{"compound": "CuAu-ordered Al0.5Ga0.5N", "method": "DFT-PBEsol", "isotropic average of the lattice thermal conductivity tensor at 300 K [W m⁻¹ K⁻¹]": 136.1, "κ_lat ⊥ c at 300 K [W m⁻¹ K⁻¹]": 148.9, "orientation-averaged phonon thermal conductivity at 300 K for isotopically pure material [W m⁻¹ K⁻¹]": 145.2}
{"compound": "Mg3ZnO4", "space_group": "C2/m", "method": "DFT-r2SCAN", "isotropic average of the lattice thermal conductivity tensor at 300 K [W m⁻¹ K⁻¹]": 15.38, "orientation-averaged phonon thermal conductivity at 300 K for isotopically pure material [W m⁻¹ K⁻¹]": 16.04}
{"compound": "1T-HfSe2", "method": "PET-OMat-S+D3(BJ) (machine-learned potential)", "isotropic average of the lattice thermal conductivity tensor at 300 K [W m⁻¹ K⁻¹]": 6.684, "κ_lat ⊥ c at 300 K [W m⁻¹ K⁻¹]": 8.971, "c-axis phonon thermal conductivity κph at T = 300 K [W m⁻¹ K⁻¹]": 2.110, "orientation-averaged phonon thermal conductivity at 300 K for isotopically pure material [W m⁻¹ K⁻¹]": 6.758}
{"compound": "T2-MgAl2C2", "space_group": "P-3m1", "method": "PET-MAD-S 1.6 (machine-learned potential)", "isotropic average of the lattice thermal conductivity tensor at 300 K [W m⁻¹ K⁻¹]": 20.91, "κ_lat ⊥ c at 300 K [W m⁻¹ K⁻¹]": 23.08, "c-axis phonon thermal conductivity κph at T = 300 K [W m⁻¹ K⁻¹]": 16.58, "orientation-averaged phonon thermal conductivity at 300 K for isotopically pure material [W m⁻¹ K⁻¹]": 21.61}
{"compound": "zinc hafnium nitride (ZnHfN2)", "space_group": "P3m1, no. 156", "method": "PET-OMat-S (machine-learned potential)", "isotropic average of the lattice thermal conductivity tensor at 300 K [W m⁻¹ K⁻¹]": 7.695, "κ_lat ⊥ c at 300 K [W m⁻¹ K⁻¹]": 8.342, "c-axis phonon thermal conductivity κph at T = 300 K [W m⁻¹ K⁻¹]": 6.402, "orientation-averaged phonon thermal conductivity at 300 K for isotopically pure material [W m⁻¹ K⁻¹]": 7.807}
{"compound": "GaNaGeO4", "space_group": "I-4, no. 82", "method": "DFT-r2SCAN", "isotropic average of the lattice thermal conductivity tensor at 300 K [W m⁻¹ K⁻¹]": 4.060, "κ_lat ⊥ c at 300 K [W m⁻¹ K⁻¹]": 4.246, "c-axis phonon thermal conductivity κph at T = 300 K [W m⁻¹ K⁻¹]": 3.689, "orientation-averaged phonon thermal conductivity at 300 K for isotopically pure material [W m⁻¹ K⁻¹]": 4.070}
{"compound": "LiScAuIn", "space_group": "F-43m", "method": "DFT-r2SCAN", "isotropic average of the lattice thermal conductivity tensor at 300 K [W m⁻¹ K⁻¹]": 5.162, "orientation-averaged phonon thermal conductivity at 300 K for isotopically pure material [W m⁻¹ K⁻¹]": 5.225}
{"compound": "wurtzite GaN", "space_group": "P63mc", "measured": "thermal conductivity 210 W/(m K) (300 K), thermal conductivity 2 W/(cm K) (single crystal, 1e+18 carriers per cm³, in the basal plane, 298 K, n-type, laser flash), thermal conductivity 200 W/(m K) (along c)", "method": "PET-OMAD-S+D3(BJ) (machine-learned potential)", "isotropic average of the lattice thermal conductivity tensor at 300 K [W m⁻¹ K⁻¹]": 224.2, "κ_lat ⊥ c at 300 K [W m⁻¹ K⁻¹]": 223.9, "c-axis phonon thermal conductivity κph at T = 300 K [W m⁻¹ K⁻¹]": 224.7, "orientation-averaged phonon thermal conductivity at 300 K for isotopically pure material [W m⁻¹ K⁻¹]": 293.2}
{"compound": "beta-NaS", "method": "PET-OMat-S (machine-learned potential)", "isotropic average of the lattice thermal conductivity tensor at 300 K [W m⁻¹ K⁻¹]": 1.270, "κ_lat ⊥ c at 300 K [W m⁻¹ K⁻¹]": 1.437, "c-axis phonon thermal conductivity κph at T = 300 K [W m⁻¹ K⁻¹]": 0.936, "orientation-averaged phonon thermal conductivity at 300 K for isotopically pure material [W m⁻¹ K⁻¹]": 1.270}
{"compound": "scandium copper gallium oxide (ScCu2GaO4)", "space_group": "P-3m1, no. 164", "method": "DFT-PBEsol", "remark": "doubtful: two programs disagree under PBEsol", "isotropic average of the lattice thermal conductivity tensor at 300 K [W m⁻¹ K⁻¹]": 13.98, "κ_lat ⊥ c at 300 K [W m⁻¹ K⁻¹]": 11.13, "orientation-averaged phonon thermal conductivity at 300 K for isotopically pure material [W m⁻¹ K⁻¹]": 14.19}
{"compound": "ordered Ge0.25Si0.75", "space_group": "P-4m2, no. 115", "system": "-0.75% biaxial strain in the (001) plane", "measured": "Ge0.25Si0.75 (alloy, amorphous): thermal conductivity 0.76 W/(m K) (298 K, sputtered film, out-of-plane), thermal conductivity 0.76 W/(m K) (298 K, cross-plane, sputtered film)", "method": "DFT-r2SCAN", "remark": "doubtful: two programs disagree under PBEsol", "isotropic average of the lattice thermal conductivity tensor at 300 K [W m⁻¹ K⁻¹]": 90.45, "c-axis phonon thermal conductivity κph at T = 300 K [W m⁻¹ K⁻¹]": 80.89, "orientation-averaged phonon thermal conductivity at 300 K for isotopically pure material [W m⁻¹ K⁻¹]": 101.3}
{"compound": "ordered MgSe0.75S0.25", "space_group": "Pm-3m, no. 221", "method": "PET-OMAD-S+D3(BJ) (machine-learned potential)", "isotropic average of the lattice thermal conductivity tensor at 300 K [W m⁻¹ K⁻¹]": 12.13, "orientation-averaged phonon thermal conductivity at 300 K for isotopically pure material [W m⁻¹ K⁻¹]": 12.49}